Simulation summary

1. ordered InSe0.5S0.5 in #10: MS-B86bl (remark: doubtful: it includes the strain energy of another functional's geometry) energy relative to the composition-weighted average of InS and InSe in their R-3m forms 1.809 meV/atom
2. Al1 Ga1 La1 in #38: DFT-r2SCAN ΔEf -0.7 eV per atom
3. Co1 Mn3 in #194: DFT (LDA) (remark: doubtful: it includes the strain energy of another functional's geometry) ΔEf -0.1 eV per atom
4. WP2 (tungsten diphosphide) in #36, ε_biax = +2% in the (100) plane: DFT-PBEsol atomic volume 15 Å3/atom [measured: unstrained WP2 (Cmc21): volume = 14.64 Å³/atom (diffraction)]
5. Y2Sc6O in Fm-3m: WC (remark: doubtful: it includes the strain energy of another functional's geometry) ΔEf -0.6 eV per atom
6. Ga4BAs5 in R3m, -0.5% uniaxial strain along [11-20]: DFT-r2SCAN min. optical phonon freq. at Γ (imag. as negative) 48.86 1/cm
7. YAl2S3 in P-3m1: DFT-r2SCAN atomic volume 18 Å3/atom
8. K1 Rb1 S4 Sb2 in #5, ε_biax = +0.8% in the (001) plane: DD-RSH-CAM calculated VBM–CBM gap 3.1 eV
9. Zn3CdS4 in Pm-3m: DFT-PBEsol density of electronic states g(E) within roughly 0.4 eV on either side of the Fermi level 0.187 states/eV per atom, highest Γ-point phonon frequency of the simulation cell 314.7 1/cm
10. Ag1 S2 in #9: DFT-PBEsol ΔEf 0.0 eV per atom
11. Ca3TaN3 in Cmcm: DFT-PBEsol (remark: without LO-TO splitting) top zone-centre optical mode 798 1/cm
12. Cu1 Hf1 Zr4 in #123: DFT-HSE06 (remark: doubtful: it includes the strain energy of another functional's geometry) ΔEf 0.0 eV per atom
13. HgLaScCd in F-43m: DFT-r2SCAN min. optical phonon freq. at Γ (imag. as negative) 61.38 1/cm
14. Ga3 In1 P1 Sb3 in #156, under uniaxial strain of -3% in the [1-100] direction, other dimensions fixed: PBEsol+D3(BJ) density of electronic states g(E) within roughly 0.2 eV on either side of the Fermi level 0.090 states/eV per atom
15. RbLiTe in P-6m2: PET-OMat-S+D3(BJ) (machine-learned potential) min. optical phonon freq. at Γ (imag. as negative) 75.39 1/cm, directionally averaged lattice thermal conductivity κL at 300 K 2.018 W m-1 K-1, κL perpendicular to c at 300 K 2.290 W m-1 K-1, c-axis phonon thermal conductivity κph at T = 300 K 1.474 W m-1 K-1, average κL at 300 K (isotopically pure) 2.120 W m-1 K-1
16. Ba3 Ge1 O3 S2 in #160: DFT-PBEsol speed of sound (shear waves, polycrystal) 2.047 km s⁻¹, elastic Debye temperature θD 238.3 K
17. Ta2NbN3 in P-62c: r2SCAN-L atomic volume 12 Å3/atom
18. L12 TiCo3 in #221, ε_biax = -1.2% in the (111) plane: MACE-MPA-0 (machine-learned potential) (remark: without LO-TO splitting) top zone-centre optical mode 293 1/cm
19. Bi1 Hg1 O1 Se1 in #5: TM (remark: doubtful) ΔEf -0.7 eV per atom
20. CsKLiP in R3m: DFT-HSE06 ΔEf -0.3 eV per atom
21. K2LiGaF6 in Fm-3m: rev-vdW-DF2 calculated VBM–CBM gap 6.1 eV
22. Au1 I7 Pb2 in #2: DFT-PBEsol arithmetic mean of the Voigt and Reuss shear moduli 7.82 GPa, Young's modulus (Voigt–Reuss–Hill average) 19.75 GPa, ν (Hill average) 0.263, polycrystalline longitudinal sound velocity 1.923 km s⁻¹, speed of sound (shear waves, polycrystal) 1.091 km s⁻¹, elastic Debye temperature θD 107.5 K
23. Mo3Rh in Pm-3n: DFT-r2SCAN mass per unit volume 10.63 g cm⁻³, avg. NN distance rNN 2.554 angstrom, lattice parameter a 4.961 angstrom, average distance from the Mo site to its 14 nearest neighbors 2.883 angstrom
24. Ge1 Nb1 Ni1 in #216, fixed NbNiSn cell: DFT (LDA) density of electronic states g(E) within roughly 0.2 eV on either side of the Fermi level 1.176 states/eV per atom, Fermi-surface average of vF 2.538 10⁵ m/s, max. atomic spin moment ms 0.000 μ_B
25. Ba2 F2 O1 Se2 V2 in #139, under uniaxial strain of +1.5% in the [100] direction: r2SCAN+D3(BJ) (remark: not the ground state) atomic volume 19 Å3/atom
26. RbMg4P2Sb in P4/mmm: DFT-r2SCAN min. optical phonon freq. at Γ (imag. as negative) 27.42 1/cm, directionally averaged lattice thermal conductivity κL at 300 K 1.790 W m-1 K-1, κL perpendicular to c at 300 K 2.490 W m-1 K-1, c-axis phonon thermal conductivity κph at T = 300 K 0.390 W m-1 K-1, average κL at 300 K (isotopically pure) 1.845 W m-1 K-1
27. Ir1 Pb1 V1 in #216: DFT-PBEsol calculated VBM–CBM gap 0.4 eV
28. B2 In1 S1 Zr4 in #187: SevenNet-0 (machine-learned potential) C44 45.59 GPa, ν (Hill average) 0.334, polycrystalline longitudinal sound velocity 5.316 km s⁻¹, speed of sound (shear waves, polycrystal) 2.656 km s⁻¹, elastic Debye temperature θD 339.0 K
29. Ag2 Au3 Sn1 in #155: PET-OMat-S (machine-learned potential) (remark: without LO-TO splitting) top zone-centre optical mode 139 1/cm
30. Ca4 Cd1 Se6 Sr1 in #12, ε_biax = -1.2% in the (010) plane: DFT-r2SCAN atomic volume 26 Å3/atom
31. Mn1 O6 Sr2 Zr1 in #225: PBEsol+U (remark: not the ground state) atomic volume 12 Å3/atom
32. As1 Ni1 Sc2 in #38, ε_biax = -2% in the (001) plane: DFT-HSE06 density of electronic states g(E) within roughly 0.2 eV on either side of the Fermi level 0.364 states/eV per atom, Fermi-surface average of vF 4.215 10⁵ m/s, energy relative to the unstrained structure 9.773 meV/atom, ⟨σ∥⟩ (tension positive) -4.627 GPa